{"formula": "Zr2NiAs", "sg": "P21/m", "xc": "r²SCAN", "formation energy [eV per atom]": -0.93}
{"formula": "ilmenite-type MgMnO3", "xc": "HSE", "formation energy [eV per atom]": -2.17}
{"formula": "Mn2SiS4 olivine", "xc": "r²SCAN", "formation energy [eV per atom]": -0.97}
{"formula": "Ta3Fe7NiPt", "sg": "P3m1", "xc": "r²SCAN", "formation energy [eV per atom]": -0.14}
{"formula": "K3GaF6", "sg": "Fm-3m", "xc": "r²SCAN", "formation energy [eV per atom]": -3.04}
{"formula": "Li4Ca(BO3)2", "sg": "Pnnm", "xc": "HSE", "formation energy [eV per atom]": -2.54}
{"formula": "Zn5In2Te8", "sg": "P2", "xc": "r2SCAN+rVV10", "formation energy [eV per atom]": -0.49}
{"formula": "monazite TbPO4", "xc": "r²SCAN", "formation energy [eV per atom]": -3.29, "lab value": "TbPO4 (I41/amd): formation enthalpy = -1969 kJ/mol (powder, 298.15 K, oxide-melt solution calorimetry)"}
{"formula": "Sr3Y2O6", "sg": "I4/mmm", "xc": "r²SCAN", "formation energy [eV per atom]": -3.21}
{"formula": "HgCd2Se2S", "sg": "Cmc21", "xc": "r2SCAN+rVV10", "formation energy [eV per atom]": -0.56}
{"formula": "cadmium thiogallate (CdGa2S4)", "xc": "r²SCAN", "formation energy [eV per atom]": -0.85}
{"formula": "spinel CoRh2O4", "xc": "r²SCAN", "formation energy [eV per atom]": -1.02}
{"formula": "GaAsSe", "sg": "Pnma", "xc": "r2SCAN+rVV10", "formation energy [eV per atom]": -0.45}
{"formula": "Fe11Si5", "sg": "Pm-3m", "xc": "r²SCAN", "formation energy [eV per atom]": -0.17}
{"formula": "Co8Ir", "sg": "I4/mmm", "xc": "r²SCAN", "formation energy [eV per atom]": 0.01}
{"formula": "Pr3Rh2Ge3", "sg": "Cmcm", "case": "spin-paired calculation", "xc": "r²SCAN", "formation energy [eV per atom]": -0.93}